## antifluorite Na₂Te
BLYP results
energy of formation: -1.08 eV/atom
experiment: formation enthalpy = -351.3 kJ/mol (298 K)

## K2SiO3 (space group P21/c)
MS2 results
energy of formation: -2.37 eV/atom
experiment: K2SiO3 (orthorhombic): formation enthalpy = -1542 kJ/mol, or -2.664 eV/atom

## chalcopyrite CdGeP₂
rVV10 results
energy of formation: -0.11 eV/atom
experiment: formation enthalpy = -97.2 kJ/mol

## corundum-type Co₄Nb₂O₉
HSEsol results
energy of formation: -2.12 eV/atom

## stage-1 RbC₈
rev-vdW-DF2 results
energy of formation: -0.05 eV/atom
experiment: formation enthalpy = -11.6 kcal/mol (298 K)

## K₃Cu₃Th₂S₇ (space group Cmcm, No. 63)
BLYP results
energy of formation: -1.42 eV/atom

## monoclinic WO3 (space group P21/c)
HSEsol results
energy of formation: -2.17 eV/atom
experiment: formation enthalpy = -201.45 kcal/mol (298 K, yellow form)

## Heusler Ni₂NbGa
rVV10 results
energy of formation: -0.31 eV/atom

## SrGe₂ (space group P3̄m1, No. 164)
vdW-DF3-opt2 results
energy of formation: -0.56 eV/atom

## eulytine-type Bi₄Ge₃O₁₂
DFT (r2SCAN) results
energy of formation: -1.57 eV/atom

## klockmannite CuSe (space group P63/mmc)
r2SCANh results
energy of formation: -0.21 eV/atom
experiment: formation enthalpy = -39.6 kJ/mol, or -0.205 eV per atom (at 298 K, by calorimetry)

## GaP
MS2 results
energy of formation: -0.42 eV/atom
experiment: formation enthalpy = -103.8 kJ/mol (from red phosphorus)

## LaAu (space group Pnma, No. 62)
revTPSS results
energy of formation: -0.72 eV/atom

## CsCl-type RuGa
PET-MAD (a learned potential that was trained on r2SCAN), at its own relaxed structure and not DFT's results
energy of formation: -0.32 eV/atom
experiment: formation enthalpy = -70.8 kJ/mol (powder, high-temperature direct synthesis calorimetry)

## zinc-blende CuCl
DFT (r2SCAN) results
energy of formation: -0.55 eV/atom
experiment: formation enthalpy = -135 kJ/mol, or -0.7 eV/atom (298 K)

## MnSn2 (space group I4/mcm)
SCAN results
energy of formation: 0.01 eV/atom
experiment: formation enthalpy = -27.4 kJ/mol (tetragonal, 298 K)